According to HSE06@PBE, Sb2WO6 in Aea2, #41 (+4.5% equibiaxial strain in (010)) has a computed direct band gap of 3.320 eV. In experiments on Sb2WO6 (P-1), the band gap is 2.42 eV (nanostructure, UV-vis absorption edge of a suspension).

According to r2SCAN+D3(BJ), ordered Sb2S1.5Se1.5 in P2_1/m, #11 (+1% equibiaxial strain in (001), other strain components zero) has a computed direct band gap of 1.166 eV. When Sb2S1.5Se1.5 (alloy, Pnma) is measured, the band gap is 1.33 eV (nanostructure, optical absorption).

At the PBE0@PBE level, elpasolite cesium sodium yttrium fluoride in Fm-3m, #225 shows a computed direct band gap of 9.822 eV.

At the HSE06@PBE level, K6MgTe4 in P6_3mc, #186 shows a computed direct band gap of 2.648 eV.

According to GW (G0W0 from PBE), ordered GaTe0.25Se0.5S0.25 in P3m1, #156 has a computed direct band gap of 1.109 eV.

According to DFT (PBEsol), ZnHg3S4 in Cm (on the lattice of ZnCd3S4) (remark: doubtful: the gap is so narrow that the bands may be crossed or inverted) has a computed direct band gap of 0.074 eV.

According to GW (G0W0 from PBE), Ga2AlAs3 in Imm2, #44 has a computed direct band gap of 1.802 eV.

According to r2SCAN+rVV10, lanthanum lutetium oxide in C2/m, #12 (uniaxial strain ∥ [100]: +2%, transverse dimensions constant) has a computed direct band gap of 4.350 eV. Measurements on LaLuO3 (Pnma) find an optical gap of 5.6 eV (at an unstated temperature, on a single crystal).

According to HSE06@PBE, a 2D slab of ordered GeSe0.5Te0.5 (in-plane εxx = εyy = +1.5%) has a computed direct band gap of 1.111 eV.

According to HSE06@PBE, polar orthorhombic zirconia (-1% equibiaxial strain in (001)) has a computed direct band gap of 5.993 eV. As measured, unstrained ZrO2 (monoclinic, P21/c) has a smallest direct gap of 5.3 eV (electron energy loss spectroscopy).

At the HSEsol level, Li5ZrP3 in C2/c, #15 shows a computed direct band gap of 1.534 eV.

According to HSE06@PBE, β-gallium(III) selenide (-0.75% equibiaxial strain in (001)) has a computed direct band gap of 1.975 eV. In the lab, unstrained Ga2Se3 (β, Cc) shows a band gap of 1.98 eV (300 K, electrical).

At the DFT (PBE) level, ordered Si0.5Ge0.5 in Ama2, #40 (under uniaxial strain of -1% in the [010] direction) shows a computed direct band gap of 0.359 eV.

At the DFT (PBE) level, zinc selenide in P6_3mc, #186 (lattice parameters set to ZnS values) shows a computed direct band gap of 2.068 eV. Measurements on unstrained ZnSe (wurtzite, P63mc) find a band gap of 2.8 eV (300 K, direct).

According to HSE06@PBE, a sheet of SnSeS (+0.75% biaxial strain in its plane) has a computed direct band gap of 1.758 eV.

At the PBE0@PBE level, Ca2BiNbO6 in Pmm2 shows a computed direct band gap of 3.847 eV.

According to HSE06@PBE, ordered K0.25Cs0.75Br0.25I0.25Cl0.5 in P4/mmm, #123 (strained +1.5% in shear between [001] and [100]) has a computed direct band gap of 5.119 eV.

At the PBE+D3(BJ) level, Mg2As2O7 in C2/m (on the lattice of Mg2P2O7) shows a computed direct band gap of 3.479 eV.

At the GW (G0W0 from PBE) level, NaH in Fm-3m shows a computed direct band gap of 6.966 eV.

At the HSE06 hybrid DFT level, α-BiB3O6 in C2 (-2.4% uniaxial strain along [001]) shows a computed direct band gap of 5.776 eV.

At the HSE03 level, Ca2SbTaO6 in I4/m (at 4 GPa) shows a computed direct band gap of 2.306 eV.

At the DFT (PBEsol) level, YScInN3 in I4mm, #107 (+2% equibiaxial strain in (100)) shows a computed direct band gap of 0.531 eV.

At the WC level, Sr2BiNbO6 in Pmm2 shows a computed direct band gap of 2.027 eV.

At the PBE+D3(BJ) level, ordered Sn0.5Ge0.5S2 in P2/m, #10 shows a computed direct band gap of 1.034 eV.